Simulation summary

LaYAg2 (Fm-3m) by PBEsol → bulk modulus K 65 GPa
Ge2 Pb3 S3 Se2 (R3m, No. 160) by r2SCAN → ΔHf -0.45 eV/atom
B1 C1 Na1 (P6̄m2, No. 187) by HSE06 (remark: doubtful: it includes the strain energy of another functional's geometry) → ΔHf -0.05 eV/atom
Ca1 Li1 P1 (P6̄2m, No. 189) by HSE06 (remark: doubtful: it includes the strain energy of another functional's geometry) → ΔHf -1.12 eV/atom
Al4P3As (P-4m2) by r2SCAN → a 3.905 Å, c-axis length 11.04 Å, calculated density 2.719 g cm⁻³, mean nearest-neighbor separation 2.384 Å, distance from aluminum to the closest atom in its first coordination shell 2.377 Å, maximum first-shell bond length around aluminum 2.433 Å
Cd2 Hg1 S4 Zn1 (R3m, No. 160), +1% strain applied along the [11̄00] axis by r2SCAN → strain energy 0.391 meV/atom, uniaxial stress (tension positive) 0.524 GPa
Ca1 Ga2 Li2 Sc1 (P3̄m1, No. 164) by PET-OMat-S (machine-learned potential) → mean atomic volume 21.0 A^3/atom
In2 Rh1 (Cmc2₁, No. 36), -3% strain applied along the [001] axis by r2SCAN → wavenumber of the lowest-lying optical phonon at the Brillouin zone centre (negative if imaginary) 30.78 1/cm
VWMoSi6 (Fmm2) by PET-MAD-S 1.6 (machine-learned potential) → Voigt–Reuss–Hill shear modulus 171.0 GPa, polycrystalline Young's modulus (Hill) 395.4 GPa, νH 0.156, longitudinal wave speed cL in a polycrystal 7.697 km/s, isotropic aggregate VS 4.912 km/s, Debye temperature from elastic constants 683.6 K
Be1 Cd3 Se1 Te3 (R3m, No. 160) by PBEsol → Voigt–Reuss–Hill shear modulus 16.43 GPa, polycrystalline Young's modulus (Hill) 44.07 GPa, C11 67.58 GPa, C12 32.27 GPa, C13 32.54 GPa
Al2 Ga1 Ge2 Ru1 Sc3 (Amm2, No. 38) by r2SCAN (remark: doubtful) → electron-phonon mass enhancement parameter λ 0.189, electron mean free path at 300 K 8.807 nm
alpha-RbN₃ by PBEsol → mean atomic volume 18.3 A^3/atom
Cr1 Mn3 Mo2 (R3̄m, No. 166) by BLYP → mean atomic volume 13.0 A^3/atom
Li2 S2 Sc1 Se2 Tl1 (P1, No. 1) by evGW0@r2SCAN → calculated energy band gap 3.31 eV
β-BeO, biaxial ε∥ = +2.4%, (100) plane by RS-DDH → calculated energy band gap 10.20 eV [expt.: unstrained BeO (P63mc): band gap 10.6 eV]
C1 Mo2 N3 Ta2 (Pm, No. 6) by r2SCAN → electron-phonon mass enhancement parameter λ 0.294, electron mean free path at 300 K 8.815 nm
Mg1 Pt2 Sc1 Y1 (I4̄m2, No. 119), biaxial ε∥ = +1%, (001) plane by revTPSS → density of electronic states g(E) within roughly 0.2 eV on either side of the Fermi level 0.723 states/eV per atom
Li2O (Fm-3m), +3% uniaxial strain along [001] by r2SCAN → wavenumber of the lowest-lying optical phonon at the Brillouin zone centre (negative if imaginary) 437.0 1/cm, ⟨ε∞⟩ 2.742, isotropically averaged refractive index n(λ → ∞) 1.656, double refraction (ne − no) -0.002 [expt.: unstrained Li2O (Fm-3m): electronic permittivity 2.68 (infrared reflectivity), refractive index 1.64 (at 590 nm)]
Ga2 La1 Sc2 (I4/mmm, No. 139) by SG4 → calculated energy band gap 0.00 eV
Ge1 N4 Y2 Zn1 (I4̄, No. 82) by TASK → conduction-band effective mass 0.52 m0
Ag5 Y1 (F4̄3m, No. 216) by HSE06 → density of electronic states g(E) within roughly 0.2 eV on either side of the Fermi level 0.486 states/eV per atom
As3 Ga7 P3 Sb1 (R3m, No. 160) by MACE-MPA-0 (machine-learned potential) → C44 32.04 GPa, νH 0.278, theoretical Vickers hardness (Hv, empirical model) 5.320 GPa, longitudinal wave speed cL in a polycrystal 4.914 km/s, isotropic aggregate VS 2.725 km/s, Debye temperature from elastic constants 316.9 K
SnGe2SiS8 (P-4) by r2SCAN → total (electronic + ionic) dielectric constant 8.1
Ca4 Li1 Pd4 Zn1 (C2/m, No. 12) by PBEsol (remark: without LO-TO splitting) → highest phonon wavenumber at q = 0 (without LO–TO splitting) 385 1/cm